{"compound": "CaZn", "space_group": "Pm-3m", "method": "PBEsol, quasi-harmonic to first order", "direction-averaged linear CTE at 300 K from PBEsol [ppm/°C]": 21.6, "mode-averaged Grüneisen parameter at 300 K calculated with the PBEsol functional": 1.37, "(∂P/∂T)_V at 300 K from PBEsol [MPa/K]": 2.35}
{"compound": "CsCl-type YbZn", "method": "PBEsol, quasi-harmonic to first order", "direction-averaged linear CTE at 300 K from PBEsol [ppm/°C]": 16.6, "mean linear CTE (300–1000 K, PBEsol) [ppm/°C]": 17.4, "mode-averaged Grüneisen parameter at 300 K calculated with the PBEsol functional": 1.27, "(∂P/∂T)_V at 300 K from PBEsol [MPa/K]": 2.47}
{"compound": "hexagonal PrPdZn4", "space_group": "No. 187", "method": "PBEsol, quasi-harmonic to first order", "direction-averaged linear CTE at 300 K from PBEsol [ppm/°C]": 16.7, "mean linear CTE (300–1000 K, PBEsol) [ppm/°C]": 17.2, "mode-averaged Grüneisen parameter at 300 K calculated with the PBEsol functional": 2.07, "(∂P/∂T)_V at 300 K from PBEsol [MPa/K]": 4.87}
{"compound": "tetragonal Tm4RuHg2Tl", "space_group": "No. 123", "method": "PBEsol, quasi-harmonic to first order", "direction-averaged linear CTE at 300 K from PBEsol [ppm/°C]": 14.1, "mean linear CTE (300–1000 K, PBEsol) [ppm/°C]": 14.3, "mode-averaged Grüneisen parameter at 300 K calculated with the PBEsol functional": 2.04, "(∂P/∂T)_V at 300 K from PBEsol [MPa/K]": 3.77}
{"compound": "cubic Ni3Ga4Si3", "space_group": "No. 229", "method": "PBEsol, quasi-harmonic to first order", "direction-averaged linear CTE at 300 K from PBEsol [ppm/°C]": 13.9, "mean linear CTE (300–1000 K, PBEsol) [ppm/°C]": 14.8, "mode-averaged Grüneisen parameter at 300 K calculated with the PBEsol functional": 1.86, "(∂P/∂T)_V at 300 K from PBEsol [MPa/K]": 5.22}
{"compound": "orthorhombic Ca2Pd3PtAs3", "space_group": "No. 44", "method": "PBEsol, quasi-harmonic to first order", "direction-averaged linear CTE at 300 K from PBEsol [ppm/°C]": 8.3, "mean linear CTE (300–1000 K, PBEsol) [ppm/°C]": 8.8, "mode-averaged Grüneisen parameter at 300 K calculated with the PBEsol functional": 1.26}
{"compound": "tetragonal BaPd2P4", "space_group": "No. 139", "method": "PBEsol, quasi-harmonic to first order", "direction-averaged linear CTE at 300 K from PBEsol [ppm/°C]": 10.6, "mean linear CTE (300–1000 K, PBEsol) [ppm/°C]": 11.5, "mode-averaged Grüneisen parameter at 300 K calculated with the PBEsol functional": 1.68, "(∂P/∂T)_V at 300 K from PBEsol [MPa/K]": 3.21}
{"compound": "Heusler LuNi2Sn", "space_group": "No. 225", "method": "PBEsol, quasi-harmonic to first order", "direction-averaged linear CTE at 300 K from PBEsol [ppm/°C]": 15.3, "mean linear CTE (300–1000 K, PBEsol) [ppm/°C]": 15.7, "mode-averaged Grüneisen parameter at 300 K calculated with the PBEsol functional": 2.34, "(∂P/∂T)_V at 300 K from PBEsol [MPa/K]": 6.07}
{"compound": "Sm3InC", "space_group": "Pm-3m", "method": "PBEsol, quasi-harmonic to first order", "direction-averaged linear CTE at 300 K from PBEsol [ppm/°C]": 8.4, "mean linear CTE (300–1000 K, PBEsol) [ppm/°C]": 8.9, "mode-averaged Grüneisen parameter at 300 K calculated with the PBEsol functional": 1.16}
{"compound": "tetragonal LaMo2Si2B", "space_group": "No. 123", "method": "PBEsol, quasi-harmonic to first order", "direction-averaged linear CTE at 300 K from PBEsol [ppm/°C]": 6.5, "mean linear CTE (300–1000 K, PBEsol) [ppm/°C]": 7.3, "mode-averaged Grüneisen parameter at 300 K calculated with the PBEsol functional": 1.40, "(∂P/∂T)_V at 300 K from PBEsol [MPa/K]": 3.00}
{"compound": "tetragonal OsBeGe", "space_group": "No. 107", "method": "PBEsol, quasi-harmonic to first order", "direction-averaged linear CTE at 300 K from PBEsol [ppm/°C]": 7.6, "mean linear CTE (300–1000 K, PBEsol) [ppm/°C]": 8.5, "mode-averaged Grüneisen parameter at 300 K calculated with the PBEsol functional": 1.75, "(∂P/∂T)_V at 300 K from PBEsol [MPa/K]": 5.13}
{"compound": "cubic ScRu2Al", "space_group": "No. 225", "method": "PBEsol, quasi-harmonic to first order", "direction-averaged linear CTE at 300 K from PBEsol [ppm/°C]": 9.3, "mean linear CTE (300–1000 K, PBEsol) [ppm/°C]": 10.1, "mode-averaged Grüneisen parameter at 300 K calculated with the PBEsol functional": 1.86}
{"compound": "α-LiGaO2", "method": "PBEsol, quasi-harmonic to first order", "direction-averaged linear CTE at 300 K from PBEsol [ppm/°C]": 16.0, "mode-averaged Grüneisen parameter at 300 K calculated with the PBEsol functional": 1.61, "(1/a)(da/dT) at 300 K from PBEsol [ppm/°C]": 12.8, "α_b (300 K, PBEsol) [ppm/°C]": 12.8, "PBEsol linear thermal expansion coefficient along the c axis at 300 K [ppm/°C]": 22.2, "measured": "LiGaO2 (Pna21): linear thermal expansion coefficient 10.1 10⁻⁶/K (along a, 293 to 1423 K, high-temperature X-ray powder diffraction), linear thermal expansion coefficient 21.1 10⁻⁶/K (along b, 293 to 1423 K, high-temperature X-ray powder diffraction), linear thermal expansion coefficient 13.6 10⁻⁶/K (along c, 293 to 1423 K, high-temperature X-ray powder diffraction)"}
{"compound": "tetragonal LaYB4C4", "space_group": "No. 83", "method": "PBEsol, quasi-harmonic to first order", "direction-averaged linear CTE at 300 K from PBEsol [ppm/°C]": 5.8, "mean linear CTE (300–1000 K, PBEsol) [ppm/°C]": 7.2, "mode-averaged Grüneisen parameter at 300 K calculated with the PBEsol functional": 1.18, "(∂P/∂T)_V at 300 K from PBEsol [MPa/K]": 2.66}
{"compound": "rhombohedral MgTi3N4", "space_group": "No. 166", "method": "PBEsol, quasi-harmonic to first order", "direction-averaged linear CTE at 300 K from PBEsol [ppm/°C]": 8.6, "mean linear CTE (300–1000 K, PBEsol) [ppm/°C]": 10.5, "mode-averaged Grüneisen parameter at 300 K calculated with the PBEsol functional": 1.95}
{"compound": "hexagonal MgRh3SiB", "space_group": "No. 189", "method": "PBEsol, quasi-harmonic to first order", "direction-averaged linear CTE at 300 K from PBEsol [ppm/°C]": 10.0, "mean linear CTE (300–1000 K, PBEsol) [ppm/°C]": 11.0, "mode-averaged Grüneisen parameter at 300 K calculated with the PBEsol functional": 2.13, "(∂P/∂T)_V at 300 K from PBEsol [MPa/K]": 6.19}
{"compound": "hexagonal ZrMoC2", "space_group": "No. 194", "method": "PBEsol, quasi-harmonic to first order", "direction-averaged linear CTE at 300 K from PBEsol [ppm/°C]": 4.3, "mean linear CTE (300–1000 K, PBEsol) [ppm/°C]": 5.5, "mode-averaged Grüneisen parameter at 300 K calculated with the PBEsol functional": 1.48}
{"compound": "hexagonal Th2PtGe2", "space_group": "No. 186", "method": "PBEsol, quasi-harmonic to first order", "direction-averaged linear CTE at 300 K from PBEsol [ppm/°C]": 9.6, "mean linear CTE (300–1000 K, PBEsol) [ppm/°C]": 10.0, "mode-averaged Grüneisen parameter at 300 K calculated with the PBEsol functional": 1.81}
{"compound": "Sr3TbHg3Tl", "space_group": "R-3m", "method": "PBEsol, quasi-harmonic to first order", "direction-averaged linear CTE at 300 K from PBEsol [ppm/°C]": 20.7, "mode-averaged Grüneisen parameter at 300 K calculated with the PBEsol functional": 1.78, "(∂P/∂T)_V at 300 K from PBEsol [MPa/K]": 2.55}
{"compound": "AlB2-type HfB2", "space_group": "No. 191", "method": "PBEsol, quasi-harmonic to first order", "direction-averaged linear CTE at 300 K from PBEsol [ppm/°C]": 4.9, "mean linear CTE (300–1000 K, PBEsol) [ppm/°C]": 6.5, "mode-averaged Grüneisen parameter at 300 K calculated with the PBEsol functional": 1.37, "measured": "linear thermal expansion coefficient 5.3 10⁻⁶/K (hexagonal, ceramic, 293 to 1273 K)"}
{"compound": "orthorhombic YB2C2", "space_group": "No. 60", "method": "PBEsol, quasi-harmonic to first order", "direction-averaged linear CTE at 300 K from PBEsol [ppm/°C]": 4.1, "mean linear CTE (300–1000 K, PBEsol) [ppm/°C]": 5.7, "mode-averaged Grüneisen parameter at 300 K calculated with the PBEsol functional": 0.97, "(∂P/∂T)_V at 300 K from PBEsol [MPa/K]": 2.04}
{"compound": "YPtSb", "space_group": "P63mc", "method": "PBEsol, quasi-harmonic to first order", "direction-averaged linear CTE at 300 K from PBEsol [ppm/°C]": 11.0, "mean linear CTE (300–1000 K, PBEsol) [ppm/°C]": 11.3, "mode-averaged Grüneisen parameter at 300 K calculated with the PBEsol functional": 1.82, "(∂P/∂T)_V at 300 K from PBEsol [MPa/K]": 3.35}
{"compound": "hexagonal Yb3AuHg2Cd3", "space_group": "No. 189", "method": "PBEsol, quasi-harmonic to first order", "direction-averaged linear CTE at 300 K from PBEsol [ppm/°C]": 19.3, "mode-averaged Grüneisen parameter at 300 K calculated with the PBEsol functional": 1.79, "(∂P/∂T)_V at 300 K from PBEsol [MPa/K]": 3.24}
{"compound": "B20 CoSi", "space_group": "No. 198", "method": "PBEsol, quasi-harmonic to first order", "direction-averaged linear CTE at 300 K from PBEsol [ppm/°C]": 8.7, "mean linear CTE (300–1000 K, PBEsol) [ppm/°C]": 9.9, "mode-averaged Grüneisen parameter at 300 K calculated with the PBEsol functional": 1.84, "(∂P/∂T)_V at 300 K from PBEsol [MPa/K]": 6.14, "measured": "linear thermal expansion coefficient 9.8 10⁻⁶/K (300 K, dilatometry)"}